Calculated properties

| compound | space group | system | lab value | theory | remark | result |
|---|---|---|---|---|---|---|
| Zn2SSe | P-4m2 | -2.4% biaxial strain in the (001) plane, other dimensions held | - | PBEsol | - | E_strain 12.93 meV atom⁻¹; mean biaxial stress (tension positive) -4.162 GPa |
| EuCoGe2 (europium cobalt germanide) | Immm, no. 71 | - | - | PBE+U | - | volume per atom 19.5 A^3/atom |
| HfNbV2O8 (hafnium niobium vanadium oxide) | C2/m, no. 12 | (100)-plane biaxial strain: -1.2% | - | RPBE | - | net spin moment 0.25 μB per atom |
| Ga3AlAs4 (gallium aluminum arsenide) | Pmm2, no. 25 | under biaxial strain of +2% in the (100) plane, other dimensions fixed | - | PBEsol | - | me* 0.03 m_e |
| Si3GeSn2 | I-4m2, no. 119 | at 2 GPa | - | PBE | without LO-TO splitting | highest-frequency Γ mode without LO–TO splitting 368 cm-1 |
| zinc-blende InP | F-43m | - | band gap = 1.35 eV (cubic (-43m)) | HSE06 | - | theoretical energy band gap 1.49 eV |
| Al4PAs3 | Amm2, no. 38 | shear strain of +3.6% between the [001] and [010] directions | - | MACE-MPA-0 (machine-learned potential) | - | E_strain 4.622 meV atom⁻¹; τ 1.811 GPa |
| Ca2NI | R-3m, no. 166 | uniaxially strained by -3% along [11-20], zero transverse strain | - | HSE06@PBE | - | theoretical energy band gap 3.29 eV |
| tausonite (strontium titanate) | - | at 6 GPa | SrTiO3 (Pm-3m) at ambient pressure: band gap = 3.2 eV (powder, photoelectrochemical photocurrent spectrum) | PBE0 | - | theoretical energy band gap 4.15 eV |
| BaCaTi2O6 (barium calcium titanium oxide) | Imm2, no. 44 | - | - | rigid-ion Morse (force field) | doubtful | minimum optical phonon frequency ω_min at the Γ point (imaginary modes negative) 45.98 cm-1 |
| BaCu2Se2 (barium copper selenide) | I4/mmm, no. 139 | - | - | PET-OMAD-S (machine-learned potential) | - | ΔHf -0.88 eV/atom |
| NbW2MoS8 | Pmm2 | - | - | PBE+D3(BJ) | - | volume per atom 17.6 A^3/atom |
| Sc4InN5 | R-3m | +1.5% uniaxial strain along [11-20], other dimensions held | - | PBEsol | doubtful | me* 0.36 m_e |
| GeSc2SeTe3 | Imm2, no. 44 | at 1 GPa | - | PET-OMAD-S (machine-learned potential) | - | volume per atom 26.4 A^3/atom |
| Al2Zr2O7 | C2/m | - | - | vdW-DF-C09 | - | volume per atom 12.2 A^3/atom |
| molybdenum (Mo) | - | - | Debye temperature = 460 K (bcc) | LAK | - | Debye characteristic temperature from elastic data 451.1 K |
| Nb2Mo2SSe7 | P3m1, no. 156 | - | - | GFN1-xTB (tight binding) | - | volume per atom 18.4 A^3/atom |
| Ge2BiSbSe5 | Cm, no. 8 | - | - | HSE03 | doubtful: the k-points may have missed a band edge, or a crossing of bands | theoretical energy band gap 0.25 eV |
| K4ZnHgCl8 (potassium zinc mercury chloride) | Pm, no. 6 | - | - | HSE06@PBE | - | theoretical energy band gap 4.46 eV |
| europium(II) hydride (EuH2) | Pnma, no. 62 | under biaxial strain of +1.5% in the (001) plane, other dimensions fixed | - | SevenNet-l3i5+D3(BJ) (machine-learned potential) | - | E_strain 2.122 meV atom⁻¹; mean biaxial stress (tension positive) 1.695 GPa |
| MgCdZn2O4 | Pm | - | - | PBE | - | mean bond length between the Zn site and its 3 nearest neighbours 1.997 Å |
| B1 scandium nitride | - | -1.2% uniaxial strain parallel to [110] | unstrained ScN (Fm-3m): volume = 10.94 Å³/atom (diffraction) | PET-OMat-S (machine-learned potential) | - | volume per atom 11.4 A^3/atom |
| Ti2Te3S | - | 2D slab, strained -3% along both in-plane axes | - | r²SCAN | - | theoretical energy band gap 0.00 eV |
| Pt4GeSi | P-6m2, no. 187 | - | - | PBE | - | ΔHf -0.32 eV/atom |